Formula; Symmetry; Case; Functional; Result; observed
orthorhombic SiTiC; Cmmm; -; DFT (PBEsol); lowest optical phonon frequency at Γ (imaginary shown as negative) -216.2 cm^-1; -
NbFeSb; F-43m; -; DFT (PBEsol); "lowest optical phonon frequency at Γ (imaginary shown as negative) 211.4 cm^-1; mean κ_lat (T = 300 K) 27.51 W/mK; orientation-averaged phonon thermal conductivity at 300 K for isotopically pure material 27.75 W/mK"; thermal conductivity 17 W/(m K) (polycrystal, 295 K)
HfZrSiN3; I4mm; -; PET-OMAD-S (machine-learned potential); lowest optical phonon frequency at Γ (imaginary shown as negative) -364.7 cm^-1; -
tetragonal ZnCa2N2; I4/mmm; at 8 GPa; DFT (PBE); lowest optical phonon frequency at Γ (imaginary shown as negative) 160.3 cm^-1; -